| compound | symmetry | case | theory | remark | result | measured |
|---|---|---|---|---|---|---|
| Zr₄CoCu | Cmmm | - | PBEsol | without LO-TO splitting | top optical phonon 225 cm⁻¹ | - |
| CuPt₄ | I4/m | +1.6% (001) biaxial strain | PBEsol | - | density of states within about 0.2 eV of the Fermi level 1.222 states/eV per atom; energy relative to the unstrained cell 4.048 meV/atom; mean in-plane stress, positive in tension 2.753 GPa | - |
| YRhNiB₂C | I-4m2 | - | PBEsol | - | volume 11.3 Å³ per atom | - |
| Ca2Mg2AsSe2Cl | Imm2 | - | PBEsol | - | volume 23.0 Å³ per atom | - |
| scheelite LuNbO4 | I41/a | - | optB88-vdW | - | computed smallest direct gap 3.830 eV | - |
| ordered Ga₀.₈Al₀.₂As₀.₄Sb₀.₆ | Cm | - | PBEsol | - | bulk modulus 58 GPa | - |
| ordered AlAs₀.₂Sb₀.₈ | R3m | shear strain of +1.5% between the [0001] and [11-20] directions | TASK | - | computed band gap 1.61 eV | - |
| Pb2Zn4S5Se | R3m | on the lattice of Hg2Zn4S5Se | r2SCAN | without LO-TO splitting | top optical phonon 384 cm⁻¹ | - |
| NaHTe | P2₁/m | - | r2SCAN+D3(BJ) | - | computed band gap 2.42 eV | - |
| InTe | Cm | - | vdW-DF-C09 | - | computed band gap 0.19 eV | InTe (I4/mcm): band gap = 0.22 eV (polycrystal, optical absorption) |
| BaIn₂ | Imma | +0.75% (001) biaxial strain | r2SCAN | - | longest distance from Ba to its first shell of neighbours 4.413 Å; strain normal to the (001) plane -0.624 % | - |
| In5P4Sb | I-4 | - | PBEsol | - | lowest optical phonon at the zone centre (negative if imaginary) 59.79 cm⁻¹ | - |
| Sc₆Bi₂SbS₃ | C2/m | ε_[010] = +0.8%, uniaxial | r2SCAN+D3(BJ)-ATM+SOC | - | volume 21.4 Å³ per atom | - |
| ordered GaTe₀.₅S₀.₅ | C2/m | - | HSE06+D3 | - | highest zone-centre vibration of the computed cell 337.2 cm⁻¹ | - |
| LiO | C2/m | at 1.5 GPa | PET-MAD-S 1.6 (machine-learned potential) | - | mean lattice thermal conductivity at 300 K 11.36 W/(m K); mean lattice thermal conductivity at 300 K with a single isotope of each element 11.46 W/(m K) | - |
| L12 Pd₃Sn | - | - | PBEsol+DMFT | - | largest lasting moment of a d shell in the paramagnet 0.014 μB; largest instantaneous moment of a d shell 0.674 μB; mass enhancement of the quasiparticles 1.026 | - |